With PET-OMat-S (machine-learned potential), we obtain for a γ''-Ni3Nb(100) slab (5.5 Å film) a surface energy of 2.53 J/m².
With DFT (PBE), we obtain for a C1 N2 Nb3(010) slab [No. 71] (8.8 Å film) a theoretical band gap of 0.00 eV.
Calculations on the (11-20) surface of MnZn4Se5 [R3m] (4.1 Å film) with AM05 yield a magnetic moment of 0.50 μB per atom.
With DFT (PBEsol), we obtain for Ba2 La1 O6 Sb1 [No. 12] a volume of 16.0 Å³ per atom.
With DFT (LDA), we obtain for a Mo1 N2 Ti1(11-20) slab [No. 187] (8.6 Å film) a density of states within about 0.2 eV of the Fermi level of 0.531 states/eV per atom.
Calculations on a neutral missing Pt atom in Al2 Cu1 Ni1 Pt1 [No. 156] (30-atom cell, from the pure elements) with DFT (PBEsol) yield a formation energy of 2.51 eV.
Calculations on Bi incorporated on the S sublattice (site 4 of 5) in Hf3 S5 Se1 [No. 156] (20% Bi) with PBE+D3(BJ) yield a lattice constant a of 3.589 Å, a lattice constant c of 18.50 Å, a mean distance from the doped site to its 3 nearest neighbours of 3.110 Å and a change in volume per atom of 4.412 %.
With PBE+D4, we obtain for Al2 As1 P1 [No. 156] a theoretical smallest direct gap of 2.000 eV.
In experiments on MgZnO2 (alloy, P63mc), the band gap is 4.5 eV (film). With PBE0@PBE, we obtain for the (11-20) surface of MgZnO2 [P3m1] (9.9 Å film) a theoretical smallest direct gap of 4.508 eV.
When B6 Ca1 (Pm-3m) is measured, the work function is 2.86 eV (thermionic emitter). Calculations on a B6 Ca1(110) slab [No. 221] (8.8 Å film) with MS2 yield a work function of 5.11 eV.
Calculations on H incorporated on the O sublattice (site 3 of 3) in Nb2 O5 [No. 55] (1 in 20) with SevenNet-l3i5 (machine-learned potential) yield a substitution energy of 4.23 eV.
Calculations on a Cd1 Se2 Zn1(11-20) slab [No. 156] (8.1 Å film) with DFT (LDA) yield a surface energy of 0.38 J/m².
With PBE+D3(BJ), we obtain for Hf1 Se4 Ta1 [No. 12] a bulk modulus of 42 GPa.
With BLYP, we obtain for a FeB-type TiSi(001) slab (10.0 Å film) (remark: doubtful: it includes the strain energy of another functional's geometry) a surface energy of 1.84 J/m².
With DFT (r2SCAN), we obtain for a neutral Ge-on-Si antisite (4-fold site) in Si2CGe [P63mc] (32-atom cell) a density of states within about 0.4 eV of the Fermi level of 0.171 states/eV per atom.
With PET-OMAD-S (machine-learned potential), we obtain for a neutral H interstitial in C5 Ge1 Si5 Sn1 [No. 156] (36-atom cell, from the pure elements) (remark: doubtful: the cells may differ in a second way, such as a distortion that only some of them made, so their differences needn't come from the stated change) a formation energy of -0.12 eV.